DFT results

monoclinic GeTe2 (germanium ditelluride) (C2/c), (001) facet, 17.2 Å film by HSE06 hybrid DFT (remark: doubtful: this k-mesh is coarse for a metal) -> electron affinity (EA) 4.74 eV
tetragonal NiMnBaP2 (I-4m2) by SOGGA -> mean density of states in a window of roughly ±0.4 eV centred on E_F 0.647 states/eV per atom
tetragonal Al2NbTa2 (P4/mbm) by DFT-LDA (remark: doubtful: it includes the strain energy of another functional's geometry) -> ΔH_f -0.18 eV/atom
ZrPt2Se5Te (Cm), sheet, 2 layers by r2SCAN+D3(BJ) (remark: doubtful) -> conduction-band effective mass 0.74 m_0
monoclinic ZrSeTe (P2_1/m), substitutional bromine impurity at the tellurium site (BrTe), 12.5% Br by HSE06+D3(BJ) -> calculated E_LUMO − E_HOMO 0.000 eV
hexagonal ZnNaP (P6_3/mmc), substitutional gallium impurity at the zinc site (GaZn), 1 in 8 by SevenNet-0 (machine-learned potential) -> substitution energy 0.22 eV
hexagonal GaV4SiN2 (P-6m2), substitutional manganese impurity at the vanadium site (Mn_V) (site 1 of 2), 1 in 16 by DFT (PBEsol) (remark: doubtful: two programs disagree under PBEsol) -> net spin magnetic moment per cell 2.257 Bohr magnetons, largest local magnetic moment (spin contribution) 1.743 Bohr magnetons
tetragonal Ti2TaO6 (P4_2/mnm), substitutional fluorine impurity at the oxygen site (FO) (site 1 of 2), 1 in 24 by r2SCAN meta-GGA -> unit-cell edge length a 4.697 Å, length of lattice vector c 9.029 Å, mean distance between the dopant and its 3 nearest neighbours 2.151 Å, relative variation of the volume per atom 0.781 %
rhombohedral Zn2Cd3MgO6 (R3), neutral vacancy on the cadmium sublattice (VCd), 24-atom cell by DFT (PBEsol) -> net spin magnetic moment per cell 1.988 Bohr magnetons, largest local magnetic moment (spin contribution) 0.391 Bohr magnetons
hexagonal AlRuZr4C2 (P-6m2), substitutional germanium impurity at the carbon site (GeC), 1 in 8 by PET-MAD-S 1.6 (machine-learned potential) -> substitution energy 2.90 eV
monoclinic V3SeS3 (Cm) by r2SCAN meta-GGA -> mass density 4.530 g/cm^3, average nearest-neighbor distance ⟨d_NN⟩ 2.416 Å, unit-cell edge length a 12.99 Å, b-axis lattice constant 3.405 Å, length of lattice vector c 6.144 Å, angle β between the conventional lattice vectors a and c 117.8 °
monoclinic Ti2Hf3S2Se8 (C2/m), 2D sheet, 1 layer by rev-vdW-DF2 -> E_vac − E_VBM 5.70 eV
orthorhombic Mo3WSe4Te4 (Pmm2), substitutional tantalum impurity at the molybdenum site (TaMo) (site 3 of 3), 1 in 6 by DFT-LDA (remark: doubtful: it includes the strain energy of another functional's geometry) -> substitution energy -0.05 eV
Mn3N (P-6m2), (11-20) surface, 5.1 Å film by DFT (PBEsol) (remark: doubtful) -> mean density of states in a window of roughly ±0.2 eV centred on E_F 1.053 states/eV per atom, spin polarisation in the vicinity of the Fermi level 0.06 %, largest local magnetic moment (spin contribution) 2.960 Bohr magnetons
tetragonal Pb3S2Se (P4/mmm), substitutional aluminum impurity at the lead site (AlPb) (next to 5 S and 1 Se), 1 in 12 by r2SCAN meta-GGA (remark: doubtful: the cells may differ in a second way, such as a distortion that only some of them made, so their differences needn't come from the stated change) -> unit-cell edge length a 4.311 Å, length of lattice vector c 17.80 Å, relative variation of the volume per atom -0.509 %
tetragonal Zn4PdHf (P4/mmm), (101) facet, 11.5 Å film by DFT-LDA (remark: doubtful: it includes the strain energy of another functional's geometry) -> surface energy γ 1.77 J/m2
V5W4Ru, (101) film, about 9 Å thick ({510} on the underlying cubic axes), with Nb for the outermost V by DFT (PBEsol) -> average nearest-neighbor distance ⟨d_NN⟩ 2.560 Å, height difference Δz between the highest and lowest atoms 8.344 Å, nearest-neighbour distance from a substitution site to the rest of the slab 2.546 Å
rhombohedral AlInPSb (R3m), neutral vacancy on the phosphorus sublattice (VP) (next to 3 Al and 1 In), 32-atom cell by DFT-LDA (remark: doubtful) -> net spin magnetic moment per cell 0.467 Bohr magnetons, largest local magnetic moment (spin contribution) 0.136 Bohr magnetons
orthorhombic ZnAu2Mg (Immm) by r2SCAN meta-GGA -> mean density of states in a window of roughly ±0.4 eV centred on E_F 0.232 states/eV per atom
monoclinic Al2GaCu3Se6 (C2) by r2SCAN meta-GGA -> unit-cell edge length a 7.920 Å, b-axis lattice constant 11.06 Å, length of lattice vector c 12.52 Å, angle β between the conventional lattice vectors a and c 108.4 °
rhombohedral SnLa2SrO6 (R-3), substitutional barium impurity at the strontium site (BaSr), 1 in 4 by HSE06 hybrid DFT (remark: doubtful: it includes the strain energy of another functional's geometry) -> substitution energy 0.88 eV
tetragonal ULi4O5 (I4/m) by HSE06 hybrid DFT -> unit-cell edge length a 6.680 Å, length of lattice vector c 4.443 Å, mass density 5.791 g/cm^3, average nearest-neighbor distance ⟨d_NN⟩ 2.017 Å, minimum nearest-neighbour distance 1.994 Å; vs observed: a = 6.736, c = 4.457 Å (298 K, powder neutron diffraction)
cubic InAgCa2 (Fm-3m), substitutional gold impurity at the silver site (AuAg), 1 in 8 by r2SCAN meta-GGA -> substitution energy -0.90 eV
cubic titanium trialuminide, substitutional tungsten impurity at the titanium site (WTi), 12.5% W by PBEsol+DMFT -> largest local d moment surviving at long times in the paramagnet 0.175 Bohr magnetons, largest instantaneous d-electron local moment 1.657 Bohr magnetons
tetragonal W4TaGe2Si8 (I4/mmm), substitutional gallium impurity at the germanium site (GaGe), 12.5% Ga by r2SCAN meta-GGA -> unit-cell edge length a 3.237 Å, length of lattice vector c 39.87 Å, mean distance between the dopant and its 10 nearest neighbours 2.711 Å, relative variation of the volume per atom 0.000 %
triclinic Pt5CaSb (P-1), substitutional tin impurity at the antimony site (SnSb), 1 in 6 by SevenNet-l3i5 (machine-learned potential) -> substitution energy -0.19 eV
monoclinic TiRbSe2 (C2/c), (001) facet, 8.3 Å film by SevenNet-0 (machine-learned potential) -> surface energy γ 0.50 J/m2
tetragonal Cu6BaAs2 (P4/mmm) by HSE06 hybrid DFT -> mean density of states in a window of roughly ±0.4 eV centred on E_F 0.175 states/eV per atom
orthorhombic Nb2Ti2SrO6 (Cmmm), substitutional nitrogen impurity at the oxygen site (NO) (3-fold site), 1 in 18 by HSE06 hybrid DFT (remark: doubtful: it includes the strain energy of another functional's geometry) -> substitution energy 3.12 eV
tetragonal Al2Ga3As5 (I-4m2), (100) facet, 6.0 Å film by SevenNet-l3i5 (machine-learned potential) -> surface energy γ 0.62 J/m2
Cd2Zn2Se3Te (Pm), P substituting for Se (site 5 of 6), 1 in 12 by r2SCAN meta-GGA (remark: doubtful: the moment doesn't fit the electron count, so bands are partly filled on this k-mesh) -> net spin magnetic moment per cell 0.556 Bohr magnetons, largest local magnetic moment (spin contribution) 0.155 Bohr magnetons
trigonal WNbHfC3 (P3m1), (11-20) facet, 9.5 Å film by DFT (PBEsol) -> mean density of states in a window of roughly ±0.2 eV centred on E_F 0.388 states/eV per atom